First-principles data

## Sc4As2O9 (space group P1)
r²SCAN results
electronic permittivity by r2SCAN: 3.92

## chalcopyrite CdSiAs2 (space group I-42d)
r²SCAN results
electronic permittivity by r2SCAN: 11.38
expt.: electronic permittivity = 11.6 (in the basal plane)

## scheelite-type LuVO4 (space group I41/a)
r²SCAN results
electronic permittivity by r2SCAN: 4.84

## CaGa10O16 (space group R3m)
r²SCAN results
electronic permittivity by r2SCAN: 3.79

## perovskite KTaO3
r²SCAN results
electronic permittivity by r2SCAN: 4.91
expt.: electronic permittivity = 4.3 (single crystal, infrared reflectivity)

## ZnBeTe2 (space group P-4m2)
r²SCAN results
electronic permittivity by r2SCAN: 7.35

## SrZn4O5 (space group P3m1)
r²SCAN results
electronic permittivity by r2SCAN: 4.29

## AgZnInSe3 (space group I-42d)
r²SCAN results
electronic permittivity by r2SCAN: 7.64

## InSiS3 (space group R-3)
r²SCAN results
electronic permittivity by r2SCAN: 6.27

## SrO2 (space group I4/mmm)
r²SCAN results
electronic permittivity by r2SCAN: 3.12

## Bi2GeTe4 (space group R-3m)
r²SCAN results
electronic permittivity by r2SCAN: 29.39

## ordered In0.75Ga0.25P (space group P-43m)
r²SCAN results
electronic permittivity by r2SCAN: 9.72

## HfSnS3 (space group Pnma)
r²SCAN results
electronic permittivity by r2SCAN: 8.77

## BiZnO3 (space group R3)
r²SCAN results
electronic permittivity by r2SCAN: 6.44

## Ho3ScO6 (space group R-3)
r²SCAN results
electronic permittivity by r2SCAN: 3.87

## Ba5As2O2 (space group P4/mmm)
r²SCAN results
electronic permittivity by r2SCAN: 7.10

## Ca2BiO2(AsO4) (space group Cmc21)
r²SCAN results
electronic permittivity by r2SCAN: 3.55

## Rb2DyP5O15 (space group Cc)
r²SCAN results
electronic permittivity by r2SCAN: 2.55

## tetragonal TlInTe2
r²SCAN results
electronic permittivity by r2SCAN: 11.22

## IrTaO4 (space group I41md)
r²SCAN results
electronic permittivity by r2SCAN: 7.79

## Na2ZnS2 (space group Ibam)
r²SCAN results
electronic permittivity by r2SCAN: 3.97

## As2Se5 (space group Fdd2)
r²SCAN results
electronic permittivity by r2SCAN: 5.55

## BeP2N4 (space group Fd-3m)
r²SCAN results
electronic permittivity by r2SCAN: 4.98

## double perovskite Cs2KInF6
r²SCAN results
electronic permittivity by r2SCAN: 2.19

## Cs2Mg3Te4 (space group Ibam)
r²SCAN results
electronic permittivity by r2SCAN: 4.50

## BaNb2O6 (space group Pmma)
r²SCAN results
electronic permittivity by r2SCAN: 5.25

## CaSe (space group F-43m)
r²SCAN results
electronic permittivity by r2SCAN: 3.64
expt.: CaSe (rock-salt, Fm-3m): electronic permittivity = 5.1

## LaCuOTe (space group P4/nmm)
r²SCAN results
electronic permittivity by r2SCAN: 8.01

## Cu2InBSe4 (space group I-4)
r²SCAN results
electronic permittivity by r2SCAN: 9.34

## BaAs2 (space group Pc)
r²SCAN results
electronic permittivity by r2SCAN: 11.32

## La6WO12 (space group R-3)
r²SCAN results
electronic permittivity by r2SCAN: 4.39

## Nd2O2S (space group P-3m1)
r²SCAN results
electronic permittivity by r2SCAN: 4.89